DFT results

compound & symmetry & system & theory & remark & result & measured \\
\hline
Cu4 Nb1 & I4/m & - & r2SCAN & - & density 8.986 g/cm³; mean distance to the nearest neighbour 2.473 Å; lattice constant a 5.681 Å; lattice constant c 3.974 Å; mean distance from the Cu site to its 12 nearest neighbours 2.631 Å & - \\
Ag1 Ga1 Sc1 & P$\bar{6}$m2 & +0.75% axial strain in the [1$\bar{1}$00] direction & HISS & - & lowest optical phonon at the zone centre (negative if imaginary) 96.54 cm⁻¹ & - \\
Br2 Cl4 Cs2 Mo1 & I4/mmm & - & PBEsol & - & calculated band gap 0.00 eV & - \\
HfZrRu2P2 & P-4m2 & - & r²SCAN+SOC & - & volume 17.5 Å³/atom & - \\
Ca1 Se4 Sr1 & P2/c & - & r2SCAN & - & calculated smallest direct gap 1.597 eV & - \\
As4 Ga2 Si1 Zn1 & I$\bar{4}$2m & (100) plane strained biaxially by +2%, remaining dimensions unchanged & optB88-vdW & - & calculated band gap 0.32 eV & - \\
LaCu & Cmcm & - & HSE06 & without LO-TO splitting & highest zone-center phonon frequency 138 cm-1 & - \\
Al1 Nb1 O4 & P2/c & biaxially strained by -1% in the (100) plane & PBEsol & - & volume 9.9 Å³/atom & - \\
Hf4Se3S5 & P3m1 & - & r²SCAN+D3(BJ) & - & calculated band gap 1.11 eV & - \\
F6 Nb1 Zn1 & P312 & at 20 GPa & r2SCAN & - & density of states within about 0.2 eV of the Fermi level 1.150 states/eV per atom & - \\
Ba1 Bi2 S6 & P$\bar{3}$1m & - & r²SCAN+D3(BJ) & - & hole mass (harmonic mean over directions) 1.837 m_e & - \\
lonsdaleite Ge & - & biaxially strained by +0.8% in the (0001) plane & r2SCAN & - & strain normal to the (0001) plane -0.240 % & - \\
Al2 Ti1 & Cmmm & biaxially strained by -1% in the (100) plane & HSE03 & - & calculated band gap 0.00 eV & - \\
half-Heusler ZrRhSb & - & biaxially strained by +1.5% in the (110) plane & PET-MAD-S 1.6 (machine-learned potential) & - & energy relative to the unstrained cell 6.572 meV/atom; mean in-plane stress, positive in tension 3.297 GPa & - \\
K2 Na2 O4 Pb1 & C2/m & - & HSE06 & - & calculated band gap 2.30 eV & - \\
HgF2 & Fm-3m & - & r²SCAN+D3(BJ) & - & volume 14.2 Å³/atom & volume = 14.17 Å³/atom (diffraction) \\